First-principles data

Task: estimate the r2SCAN+rVV10 result for rock-salt PbSe.
Answer: volume 29 Å³/atom
As measured, PbSe (Fm-3m) has a volume of 28.71 Å³/atom (diffraction).

Q: What does r2SCAN+rVV10 give for C22H20N2O18U2 [P-1]?
A: The volume is 10 Å³/atom.

Q: What does r²SCAN give for CaCo2Sn2 [C2/m]?
A: The volume is 20 Å³/atom.

Q: What does r2SCAN+rVV10 give for Tl2Y2UTe6 [C2/m]?
A: The volume is 37 Å³/atom.

Q: What does r²SCAN give for H5Li2Mn [Pmn21]?
A: The volume is 7 Å³/atom.

Q: What does r²SCAN give for V8MoRu2 [C2/m]?
A: The volume is 13 Å³/atom.

Q: What does r²SCAN give for AuBiPd6 [Fm-3m]?
A: The volume is 16 Å³/atom.

Task: estimate the r2SCAN+rVV10 result for C4H12CoN2O6S2 [P21/c].
Answer: volume 9 Å³/atom
When it is measured, the volume is 9.17 Å³/atom (293 K, diffraction).

Q: What does r2SCAN+rVV10 give for Cl12Rb3Sn4 [Im-3]?
A: The volume is 33 Å³/atom.

Task: estimate the r2SCAN+rVV10 result for HgI6Y2 [P-31m].
Answer: volume 48 Å³/atom

Task: estimate the r²SCAN result for Ir3MnRh12 [P4/mmm].
Answer: volume 14 Å³/atom

Q: What does r²SCAN give for Pd4Si4Ti3 [Immm]?
A: The volume is 15 Å³/atom.

Task: estimate the r²SCAN result for B2CoRu5Zr2 [P4/mbm].
Answer: volume 13 Å³/atom

Q: What does r²SCAN give for In5Mg2Rh [Cmcm]?
A: The volume is 22 Å³/atom.

Task: estimate the r²SCAN result for As2CoNaNi [I-4m2].
Answer: volume 16 Å³/atom

Q: What does r²SCAN give for AgO8Te2Y [I-4]?
A: The volume is 13 Å³/atom.

Task: estimate the r2SCAN+rVV10 result for Mg5MnSb4 [P3m1].
Answer: volume 25 Å³/atom

Q: What does r²SCAN give for Cu2HfSe5Sr2 [C2/m]?
A: The volume is 23 Å³/atom.

Task: estimate the r2SCAN+rVV10 result for CsPaTe2 [R-3m].
Answer: volume 39 Å³/atom

Q: What does r²SCAN give for Al3Ca2Si [R-3m]?
A: The volume is 20 Å³/atom.

Q: What does r2SCAN+U give for MoO6Sn2 [P321]?
A: The volume is 12 Å³/atom.

Q: What does r2SCAN+rVV10 give for C17H19MnO2 [P-1]?
A: The volume is 9 Å³/atom.

Task: estimate the r2SCAN+rVV10 result for C17H18BrO2P [P-1].
Answer: volume 10 Å³/atom

Task: estimate the r²SCAN result for Sc3GaAl3 [Imm2].
Answer: volume 19 Å³/atom